formula, method, computed smallest direct gap [eV], measured
massicot (PbO), PBE+D3(BJ), 2.157, "PbO (P4/nmm): smallest direct gap = 2.84 eV (300 K, optical absorption)"